Within r2SCAN+rVV10, Cd3Te2S (space group Cc) is found to have a magnetic moment per atom of 0.00 Bohr magnetons per atom.
Within r2SCAN+rVV10, monoclinic Co(SCN)2 (space group C2/m) (remark: the magnetic order is undecided) is found to have a magnetic moment per atom of 0.00 Bohr magnetons per atom.
Within r2SCAN+U, MgMnO3 (space group R-3) is found to have a ΔH_f of -2.39 eV/atom.
Within HSE06, SrSn(PO4)2 (space group C2/c) is found to have a ΔH_f of -2.47 eV/atom.
The (210) surface of TiNiGe (space group Pnma) was studied in r2SCAN (remark: on (210), next to Ni and Ti), where its r²SCAN co-adsorption energy of adjacent CH4 fragments equals 0.06 eV.
The (10-12) surface plane of hexagonal Y3Sc2Ge3 (space group P6_3/mcm) was studied in r2SCAN, where its E_surf equals 1.28 J/m^2.
Within r2SCAN, the (211) surface plane of B2 CuZn is found to have an E_surf of 1.41 J/m^2.
Within DD-r2SCANH with spin-orbit coupling, triclinic BaP8 (space group P-1) is found to have a theoretical band gap of 1.42 eV.
Within r2SCAN+U, double perovskite Ca2CrSbO6 is found to have a magnetic moment per atom of 0.30 Bohr magnetons per atom. Experiment gives Ca2CrSbO6 (P21/c) a saturation moment per atom of 0.235 μB (polycrystal, 2 K, magnetization).
The (010) surface plane of orthorhombic MgCd2Se3 (space group Imm2) was studied in r2SCAN+rVV10, where its ionization potential equals 6.31 eV.
Within RPBE, the (110) surface plane of tetragonal Ag2HgGeSe4 (space group I-4) (remark: relaxed again to a volume 10% larger than its try's) is found to have a DFT (RPBE) adsorption energy for H* of 0.51 eV.
Within HSE06, tetragonal MgCd2ZnSe4 (space group I-4) is found to have a p-type Fermi surface complexity factor calculated with the HSE06 hybrid functional of 1.7, a minimum effective mass of holes over all directions at the HSE06 level of 0.84 m_e, a largest eigenvalue of the HSE06 hole effective mass tensor of 0.84 m_e, a minimum same-k energy spacing between the topmost valence band and the next near the valence band maximum in HSE06 of 0.01 eV, an assured p-type complexity factor at the HSE06 level of 1.7 and an assured hole density-of-states effective mass (HSE06) of 1.18 m_e.
Within derived from HSE06, and from the study of doping limits (r2SCAN+rVV10, against HSE06's band edges), orthorhombic Hg2CdTe2Se (space group Cmc2_1) is found to have an energy span from the hole-doping limit to the electron-doping limit of 1.23 eV.
Within r2SCAN+rVV10, Sc4Sb3Se (space group Cmmm) is found to have an elongation ratio of the Wulff shape of 1.07, a flatness of the equilibrium crystal shape of 1.002, a Wulff-averaged surface energy of 0.69 J/m^2, an E_f of a 5 nm nanoparticle of -1.154 eV/atom and an equilibrium morphology sphericity of 0.81.
Within r2SCAN, the (101) surface plane of orthorhombic Mg2Si5N8 (space group Pmn2_1) (remark: may be polar) is found to have an E_surf of 2.19 J/m^2.
cubic perovskite LaAlO3 was studied in r2SCAN, where its STH level depth equals 1.16 eV, its hole self-trapping energy equals 0.32 eV and its STH level depth on oxygen equals 1.16 eV.
Within r2SCAN, the (010) surface plane of orthorhombic CsCuZrSe3 (space group Cmcm) is found to have an E_surf of 0.26 J/m^2.
The (100) surface plane of triclinic Sr2La8SnSi5O26 (space group P1) was studied in r2SCAN, where its E_surf equals 0.90 J/m^2.
tetragonal Sr2TiPt7As3 (space group I-4m2) was studied in r2SCAN, where its theoretical density equals 12.36 g cm⁻³, its formation energy ΔE_cp relative to the most competing phases equals 20 meV atom⁻¹, its cohesive energy E_c equals 5.26 eV/atom and its total density of states (TDOS) at E_F equals 0.37 per eV per atom.
rock-salt LuS was studied in r2SCAN+rVV10, where its theoretical density equals 9.02 g cm⁻³, its cohesive energy E_c equals 5.95 eV/atom and its total density of states (TDOS) at E_F equals 0.40 per eV per atom.
Mg3SeS2 (space group Cc) was studied in HSE06, where its theoretical smallest direct gap equals 4.10 eV and its bandgap calculated with spin–orbit coupling (SOC) equals 4.04 eV.
monoclinic GaGeO3 (space group P2_1/c) was studied in HSE06, where its ΔH_f equals -1.62 eV/atom.
Within derived from HSE06, and from the study of self-trapping (r2SCAN, with the carrier's self-interaction removed), with any spin-orbit correction, hexagonal Sr3SbBO3 (space group P6_3/mmc) is found to have a theoretical conduction band minimum relative to the small hole polaron level, with any spin-orbit correction to E_g of 2.02 eV.
The (10-12) surface of Ce5Si3 (space group P63/mcm) was studied in r2SCAN, where its E_surf equals 0.98 J/m^2.